Calculated properties

Q: What does DFT (LDA) give for monoclinic Li₂Pb₂S₃ [C2/m] (remark: doubtful: it relaxed to a cell whose proportions differ from the given one's by over 8%)?
A: The calculated bandgap energy is 0.33 eV.

Q: What does HISS give for monoclinic Cd₂PSb₃Sn₂ [C2]?
A: The volume is 31.7 Å³/atom.

Task: estimate the DFT-PBEsol result for zinc-blende MgSe [F-43m] (+2.25% biaxial strain in the (111) plane).
Answer: calculated bandgap energy 2.24 eV
Experimentally, unstrained MgSe (zinc blende, F-43m) has a band gap of 4.05 eV (300 K).

Q: What does B3LYP give for tetragonal baria [P4₂/mnm]?
A: The calculated smallest valence-to-conduction band gap at the same k-point is 3.506 eV.
Experimentally, BaO (NaCl type, Fm-3m) has a smallest direct gap of 3.98 eV (single crystal, 2 K, direct gap at X point).

Task: estimate the PET-MAD-S 1.6+D3(BJ) (machine-learned potential) result for orthorhombic lead(II) zirconate [Imma].
Answer: volume 14.0 Å³/atom
Measurements on PbZrO3 (Pbam) find a volume of 14.27 Å³/atom (100 K, diffraction).

Task: estimate the DFT-r2SCAN result for monoclinic BiLaNa₂S₃Te [Pm] (remark: doubtful).
Answer: harmonic average of the effective mass of holes over crystal directions 0.767 mₑ

Task: estimate the WC result for tetragonal BiIn₃Te₄ [I4/mmm].
Answer: calculated bandgap energy 0.00 eV

Task: estimate the DFT-PBEsol result for rhombohedral BaGeTe₂ [R3̄m].
Answer: elastic stiffness constant C13 34.41 GPa, elastic stiffness constant C33 69.79 GPa, elastic stiffness constant C44 38.16 GPa, ν (Hill average) 0.263, polycrystalline longitudinal elastic wave velocity vl 3.537 km/s and polycrystalline transverse sound velocity 2.005 km/s

Q: What does DFT-r2SCAN give for cubic Ag₄PdYb [F4̄3m] (on the lattice of YbPdCu4)?
A: The lowest zone-center optical phonon frequency (negative if imaginary) is -46.71 cm^-1.

Task: estimate the DFT-HSE06 result for orthorhombic AlAsIn₄P₄ [Imm2] (+3% biaxial strain in the (010) plane).
Answer: lowest zone-center optical phonon frequency (negative if imaginary) 53.89 cm^-1

Q: What does B3PW91 give for rhombohedral Rb₃SbTe₃ [R3m]?
A: The volume is 45.8 Å³/atom.

Q: What does WC give for AlB3N4 [P-4m2]?
A: The calculated bandgap energy is 3.14 eV.

Task: estimate the optB88-vdW result for tetragonal CoRuY₄ [I422] (on the lattice of Sc4RuCo).
Answer: electronic DOS in a window of about ±0.2 eV centered on the Fermi energy 1.079 states/eV per atom

Q: What does DFT-r2SCAN give for tetragonal AcBrS [P4/nmm]?
A: The static k value is 12.0.

Task: estimate the vdW-DF3-opt1 result for monoclinic CdSSe₂TeZn₃ [Cm].
Answer: CBM effective mass 0.08 mₑ

Q: What does DFT-HSE06 give for 3C-carborundum (+3% biaxial strain in the (111) plane)?
A: The calculated smallest valence-to-conduction band gap at the same k-point is 5.409 eV.
Experiment gives unstrained SiC (cubic, F-43m) a smallest direct gap of 6.0 eV (300 K).

Q: What does DFT-HSE06 give for monoclinic Si₂Sn [P2/m]?
A: The volume is 24.5 Å³/atom.

Q: What does MACE-MPA-0+D3(BJ) (machine-learned potential) give for monoclinic As₂GaIn₅P₂Sb₂ [C2]?
A: The volume is 28.5 Å³/atom.

Q: What does MACE-MPA-0 (machine-learned potential) give for orthorhombic AgNi₅Sn₂ [Amm2]?
A: The bulk elastic modulus is 140 GPa.

Task: estimate the DFT-r2SCAN result for monoclinic tungsten monocarbide [P2₁/m].
Answer: electronic DOS in a window of about ±0.4 eV centered on the Fermi energy 0.404 states/eV per atom

Task: estimate the DFT-PBEsol result for tetragonal IrPt₁₀Rh [I4/mmm].
Answer: formation energy from the elements 0.01 eV/atom

Q: What does DFT-PBEsol give for Ba3PtO4 [I4/mmm]?
A: The elastic stiffness constant C33 is 115.2 GPa, the elastic stiffness constant C44 is 11.36 GPa and the ν (Hill average) is 0.337.

Q: What does SevenNet-0 (machine-learned potential) give for tetragonal AgBr₂Cs [P4/nmm]?
A: The formation energy from the elements is -1.19 eV/atom.

Task: estimate the WC result for tetragonal Ga₂GdIr₂ [I4/mmm].
Answer: electronic DOS in a window of about ±0.2 eV centered on the Fermi energy 0.532 states/eV per atom, spin polarization near EF -13.50 % and maximum spin magnetic moment on a single atom 6.966 Bohr magnetons